First-principles data

formula  space group  system  functional  result  experiment
CoSn2 (101) surface  I4/mcm, no. 140  4.1 Å thin film  vdW-DF-C09  density of states within about 0.2 eV of the Fermi level 0.942 states/eV per atom; spin polarisation near the Fermi level -35.83 %; largest spin moment on one atom 0.526 μB  -
RbK5AsBi  P-6m2  -  r²SCAN  volume 43 Å³/atom  -
NbMoGe4 (110) surface  C2/m, no. 12  9.3 Å thin film  HSE  density of states within about 0.2 eV of the Fermi level 0.429 states/eV per atom  -
HfTi2VO8  Cm, no. 8  neutral oxygen monovacancy (v_O) (site 3 of 8), 36-atom supercell, referenced to the pure elements  GGA-PBEsol  formation energy 4.8 eV  -
Cs4Tl4Te4SeS  P-1  -  GGA-PBEsol  formation energy -0.6 eV/atom  -
NiCu  -  thin (001)-oriented layer, film thickness ~12 Å  r²SCAN  density of states within about 0.2 eV of the Fermi level 0.986 states/eV per atom; spin polarisation near the Fermi level -61.85 %; largest spin moment on one atom 0.573 μB  -
La3HfBi5  P6_3/mcm, no. 193  -  r²SCAN  lattice constant a 9.864 Å; lattice constant c 6.570 Å  a = 9.751, c = 6.509 Å (293 K, X-ray powder diffraction)
D022 VPt3  I4/mmm  Sc substituting for Pt (site 2 of 2), 1 in 27  r²SCAN+D3(BJ)-ATM  density of states within about 0.4 eV of the Fermi level 0.770 states/eV per atom; spin polarisation near the Fermi level 41.21 %; net spin moment of the cell 10.24 μB; largest spin moment on one atom 1.531 μB  -
SrAl4O7  C2/c, no. 15  hafnium substitutional on aluminum (Hf_Al) (site 2 of 2), 1/8 substitution  revM06  computed widest gap near the Fermi level 4.155 eV; computed gap between filled and empty levels 2.220 eV; net spin moment of the cell 0.999 μB; largest spin moment on one atom 0.296 μB  SrAl4O7 (C2/c): optical gap = 5.11 eV (powder, doped with 15% Dy3+, combustion synthesis, UV absorption)
BaSr2MgSi2O8  P-3m1, no. 164  indium substitutional on silicon (In_Si), 1/6 substitution  r²SCAN+D3(BJ)  net spin moment of the cell 1 μB; largest spin moment on one atom 0.520 μB  -
IrIn3  Cmcm  (010) surface, 9.6 Å film  r²SCAN  surface energy 0.9 J/m2  -
Sr2SbBr  I4_1/amd, no. 141  -  SevenNet-0 (machine-learned potential)  formation energy -1.5 eV/atom  -
Nb3WCN3  P3m1, no. 156  -  MACE-MPA-0 (machine-learned potential)  shear modulus (Hill average) 137.3 GPa; Young's modulus (Hill average) 365.1 GPa; elastic constant C11 565.5 GPa; elastic constant C12 253.1 GPa; elastic constant C13 225.3 GPa; elastic constant C33 679.4 GPa  -
Mg2AgF5  Cmcm, no. 63  -  GGA-PBEsol  formation energy -2.8 eV/atom  -
V4AlC2P  P-6m2, no. 187  -  OFR2  density of states within about 0.2 eV of the Fermi level 0.471 states/eV per atom  -
Mg2NiGa3  -  (010) film, about 8 Å thick (on the ordered crystal's own axes)  LDA  work function 3.7 eV  -